DFT results

According to r²SCAN, Ca_Y (5-fold site) in Y-Ir compound Y5Ir3 in Cc, No. 9 (1 in 20) has an energy of substitution of 0.6 eV. According to PBEsol, a (010)-oriented surface of silver indium hafnium sulfide AgInHfS3 in Cmcm, No. 63 (7.5 Å film) has a VBM depth below vacuum of 4.7 eV. At the PBEsol level, the Mn-Fe-Ni-Pd compound Mn2Fe2Ni2Pd in Imm2, No. 44 (remark: doubtful) shows a D_calc of 9.557 g cm⁻³, a mean nearest-neighbour distance of 2.408 Å, a lattice parameter along the a axis of 2.507 Å, a unit-cell parameter b of 3.475 Å, a unit cell dimension c of 17.76 Å and a mean interatomic distance between palladium and its 11 nearest neighbouring atoms of 2.566 Å. At the HSE06 level, a (010)-oriented surface of calcium tin telluride Ca2SnTe3 in Immm, No. 71 (9.5 Å film) shows an electron affinity (EA) of 3.1 eV. At the PBEsol level, Ni_S^0 (4-fold site) in nickel gold sulfide Ni4AuS8 in F-43m, No. 216 (26-atom cell) shows a density of electronic states g(E) within roughly 0.4 eV on either side of the Fermi level of 0.530 states/eV per atom. According to r²SCAN, N_i^0 in ordered PdIn0.75Al0.25 in R3, No. 146 (32-atom cell) (remark: doubtful) has a density of electronic states g(E) within roughly 0.4 eV on either side of the Fermi level of 0.251 states/eV per atom. At the r²SCAN level, LaRuIrAsP in C222_1, No. 20 shows a density of electronic states g(E) within roughly 0.4 eV on either side of the Fermi level of 0.464 states/eV per atom. According to r²SCAN+rVV10, TlNbOBr4 in C2, No. 5 has a lattice parameter along the a axis of 13.06 Å, a unit-cell parameter b of 3.971 Å, a unit cell dimension c of 7.655 Å, a D_calc of 5.554 g cm⁻³, a mean nearest-neighbour distance of 2.439 Å and an interaxial angle β in the conventional cell of 107.6 °. As measured, it has a = 13.049, b = 4.027, c = 7.706 Å (crystal structure determination, on the paper's own axes). At the v2-sregTM level, the Mo-Pt compound MoPt2 in Immm, No. 71 shows a density of electronic states g(E) within roughly 0.2 eV on either side of the Fermi level of 0.629 states/eV per atom and an average Fermi velocity of 5.159 10⁵ m/s. According to HSE06, Sc5Ir3 in P-1 has a density of electronic states g(E) within roughly 0.4 eV on either side of the Fermi level of 0.489 states/eV per atom. At the r²SCAN level, Al_Ge (site 1 of 2) in ordered Ge0.375Si0.625 in I-42m, No. 121 (1 in 24) (remark: doubtful) shows an energy of substitution of 0.7 eV. At the HSE06 level, Sn_Sb in strontium zinc antimonide Sr2ZnSb2 in Ibam, No. 72 (1 in 12) shows a theoretical ε(lowest unoccupied) − ε(highest occupied) of 0.000 eV. At the r²SCAN level, Sb_Hf (site 1 of 2) in lead hafnium titanium oxide Pb3Hf2TiO9 in P3m1, No. 156 (1 in 4) (remark: doubtful: two programs disagree under PBEsol) shows a unit cell dimension c of 7.164 Å and an average nearest-neighbor distance at the 6-coordinate dopant site of 2.110 Å. According to r²SCAN, As substituting for N (site 4 of 4) in Ga5Al2N7 in Imm2 (14.3% As) has a lattice parameter along the a axis of 3.205 Å, a unit-cell parameter b of 23.43 Å, a unit cell dimension c of 4.581 Å, an average nearest-neighbor distance at the 4-coordinate dopant site of 2.371 Å and a relative change in volume per atom of 10.70 %. At the BEEF-vdW level, a neutral Ge vacancy (site 1 of 6) in SnGe11 in P-4m2 (24-atom cell, Ge-rich) (remark: doubtful: it includes the strain energy of another functional's geometry) shows a formation energy E_f of 2.1 eV. At the r²SCAN level, a neutral Pd vacancy in La5PdCu2 in Fmmm (32-atom cell) shows an average outward relaxation of the first-neighbor shell around the defect of -0.015 Å and a max. displacement of host atoms of 0.255 Å. According to HSE06, a (10-10)-oriented surface of yttrium silver aluminum germanide YAgAl4Ge2 in R-3m, No. 166 (4.9 Å film) (remark: doubtful: it includes the strain energy of another functional's geometry) has a surface energy of 1.1 J m⁻². At the HISS+SOC level, Ca3IrAl3Si2 in P-62m (remark: doubtful) shows a density of electronic states g(E) within roughly 0.2 eV on either side of the Fermi level of 0.478 states/eV per atom. At the revPBE0 level, N_As (next to 4 Ga) in ordered In0.4Ga0.6As0.4Sb0.6 in Cm, No. 8 (1 in 6) (remark: doubtful) shows a theoretical maximum gap around the Fermi energy of 0.267 eV and a theoretical ε(lowest unoccupied) − ε(highest occupied) of 0.267 eV. According to PET-OMAD-S (machine-learned potential), CaScCu2Ga2 in P-3m1 has a lowest Γ-point phonon frequency excluding acoustic modes (imaginary reported as negative) of 98.23 1/cm. According to PBEsol, V_Se^0 (next to 3 As) in a sheet of BiAsSe3 (45-atom cell, from the pure elements) (remark: doubtful) has a formation energy E_f of 1.6 eV. According to LDA (VWN), the Nb-Co-Ir-Pb compound Nb4CoIr3Pb4 in P-43m, No. 215 has a theoretical band gap of 0.8 eV. At the LDA level, a slab model of the (100) surface of Y-Ag-Ga compound Y8Ag2Ga (about 8 Å thick (on the ordered crystal's own axes), with Cd for the outermost Ag) shows a theoretical band gap of 0.0 eV. At the r²SCAN level, the potassium silver fluoride KAgF2 in Pmma, No. 51 shows a D_calc of 4.714 g cm⁻³, a mean nearest-neighbour distance of 2.525 Å, a mean interatomic distance between silver and its 6 nearest neighbouring atoms of 2.542 Å and a mean interatomic distance between potassium and its 6 nearest neighbouring atoms of 2.541 Å.